Calculated properties

[DFT (PBEsol)] In2Al2GaBAs6 (#8): longitudinal sound velocity v_l (polycrystalline) = 4.891 km s⁻¹, transverse elastic wave velocity in the polycrystal = 2.720 km s⁻¹, Θ_D (elastic) = 318.8 K
[r2SCAN meta-GGA] Ag2ZnSnS4 (silver zinc tin sulfide) (#7), biaxial ε_∥ = +0.75%, (001) plane (remark: without LO-TO splitting): ω_max(Γ) = 349 1/cm
[HSE06 hybrid DFT] ordered In0.5Ga0.5N (#166), under 3 GPa pressure: calculated band gap E_g = 1.79 eV [experiment: In0.5Ga0.5N (alloy, wurtzite, P63mc): band gap = 1.75 eV (film, 295 K, optical absorption)]
[PET-OMAD-S (machine-learned potential)] CdHgS2 (P-4m2), at 8 GPa (remark: without LO-TO splitting): ω_max(Γ) = 324 1/cm
[DFT-LDA] SnMg2GeN4 (#31), uniaxial strain ε = -1.5% along [100]: calculated minimum direct band gap = 1.518 eV
[PET-OMAD-S (machine-learned potential)] Ti2Si3 (#43): polycrystalline shear modulus in the Voigt-Reuss-Hill approximation = 73.35 GPa, aggregate Young's modulus Y (VRH) = 188.1 GPa, Poisson's ratio (Hill) = 0.282, longitudinal sound velocity v_l (polycrystalline) = 7.476 km s⁻¹, transverse elastic wave velocity in the polycrystal = 4.117 km s⁻¹, Θ_D (elastic) = 569.4 K
[PET-OMat-S (machine-learned potential)] α-iron disilicide, uniaxial strain ε = +1% along [001]: average volume per atom = 12.6 Å^3/atom [experiment: unstrained FeSi2 (P4/mmm): volume = 12.47 Å³/atom (diffraction)]
[DFT (PBEsol)] GaAl2PAs2 (I-4m2), +1% uniaxial strain along [001]: lowest zone-center optical phonon frequency (negative if imaginary) = 79.87 1/cm, lattice thermal conductivity (κ_xx + κ_yy + κ_zz)/3 at room temperature = 28.31 W/(m·K), basal-plane (⊥ c) lattice thermal conductivity at room temperature = 31.32 W/(m·K), average lattice thermal conductivity of the isotopically pure crystal at room temperature = 28.71 W/(m·K)